First-principles data

GaN3Sc2 (space group I4/mmm), [001] axis strained by -3.6%, remaining dimensions unchanged by DFT (PBEsol) → strain-induced change in total energy 18.66 meV atom⁻¹, uniaxial normal stress (compression negative) -16.29 GPa
AsHMg2 (space group R-3m), pressurized to 10 GPa by CHGNet 0.3.0 (machine-learned potential) → average volume per atom 14.1 Å³ per atom
Ag2Ga2SSe3 (space group P3m1) by PBE+D3(BJ) → lowest optical phonon frequency at Γ (imaginary shown as negative) -41.34 cm-1
FLiOPb (space group P4/nmm) by SevenNet-l3i5 (machine-learned potential) → average volume per atom 13.3 Å³ per atom
FeNi6Os (space group C2/m), biaxially strained by -3% in the (001) plane by DFT (PBE) → net magnetic moment μ 0.55 Bohr magnetons per atom
36R-SZn (space group R3m) by DFT (r2SCAN) → calculated minimum direct energy gap 2.733 eV [expt.: SZn (β, F-43m): band gap 3.66 eV]
Hg2K2PSb (space group P-6m2) by DFT (PBE) → calculated E_g 0.00 eV
vacancy-ordered double perovskite Cl6Cs2Te, biaxially strained by +2% in the (001) plane by DFT (PBEsol) → average volume per atom 32.2 Å³ per atom [expt.: unstrained Cl6Cs2Te (Fm-3m): volume 31.65 Å³/atom (diffraction)]
GaAsP2Se6 (space group P21), -1% biaxial strain in the (100) plane by DFT-LDA → calculated E_g 0.45 eV
AsMo (space group P6_3/mmc) by revTPSS → density of electronic states g(E) within roughly 0.2 eV on either side of the Fermi level 0.477 states/eV per atom, Fermi velocity averaged over the Fermi surface 5.529 10⁵ m/s
SeTeZn2 (space group P3m1) by Stillinger-Weber (force field) → Voigt–Reuss–Hill shear modulus 32.69 GPa, E_VRH 86.06 GPa, elastic stiffness constant C11 132.2 GPa, elastic stiffness constant C12 63.21 GPa, elastic stiffness constant C13 49.13 GPa, elastic stiffness constant C33 118.7 GPa
alpha-PbO2-type O2Sn (space group Pbcn) by DFT (PBE) → mass density 6.811 g/cm³, average nearest-neighbor distance ⟨d_NN⟩ 2.059 Å, unit-cell edge length a 4.778 Å, length of lattice vector b 5.810 Å, c-axis lattice parameter 5.293 Å, average Sn-site bond length (6 nearest neighbors) 2.091 Å [expt.: a = 4.714, b = 5.727, c = 5.214 Å (powder, X-ray diffraction, on the paper's own axes); O2Sn (cassiterite, P42/mnm): density 6.99 g/cm³ (pure material)]
Cu2InAlO4 (space group P-3m1), on the lattice of Cu2InGaO4 by MACE-MPA-0 (machine-learned potential) → incompressibility 115 GPa
matlockite-type BaBrF by DFT (PBE) → calculated E_g 4.87 eV [expt.: optical gap 7.6 eV (excitation spectrum threshold)]
CdHgTe5Zn3 (space group Cm), +3% [001] uniaxial strain by DFT (PBEsol) → largest Hg–ligand distance in the first coordination shell 2.817 Å, average lateral strain -1.111 %
GaIn3Se2Te2 (space group P3m1), biaxially strained by -1.6% in the (0001) plane by PBE+D3(BJ) → unit-cell edge length a 4.054 Å, c-axis lattice parameter 16.93 Å, mass density 5.703 g/cm³, average nearest-neighbor distance ⟨d_NN⟩ 2.698 Å, d_min(In–first shell) 2.632 Å, largest In–ligand distance in the first coordination shell 2.805 Å
AlN (space group P-6m2), at 3 GPa by DFT (r2SCAN) → lowest optical phonon frequency at Γ (imaginary shown as negative) 318.9 cm-1, average high-frequency dielectric constant 5.450 [expt.: AlN (P63mc) at ambient pressure: electronic permittivity 4.6]
NbO8Ti2Zr (space group I-4m2) by DFT (PBEsol) → density of electronic states g(E) within roughly 0.4 eV on either side of the Fermi level 0.254 states/eV per atom, spin polarization ratio near the Fermi energy 24.42 %, maximum local spin moment 0.446 μB
Bi2BrClO4Sr2 (space group Amm2), ε_biax = -2.25% in the (001) plane, all other strains zero by DFT (PBEsol) → directionally averaged hole effective mass (harmonic mean) 2.529 m_0
BIn5N4P2 (space group P3m1), biaxially strained by +2% in the (0001) plane by SevenNet-0+D3(BJ) (machine-learned potential) → strain-induced change in total energy 5.100 meV atom⁻¹, half-trace of the in-plane stress tensor (compression negative) 2.439 GPa
NbO4V (space group Pc), biaxially strained by +1.6% in the (001) plane by DFT (PBE) → net magnetic moment μ 0.33 Bohr magnetons per atom
O6SbSn2Ta (space group Pmm2) by SevenNet-0 (machine-learned potential) → lowest optical phonon frequency at Γ (imaginary shown as negative) -215.3 cm-1
Li2Se2V (space group P-4m2), magnetic ordering: ferromagnetic by DFT-LDA → E_f -0.74 eV per atom
α-NaOH (space group Cmcm) by revPBE → calculated E_g 3.12 eV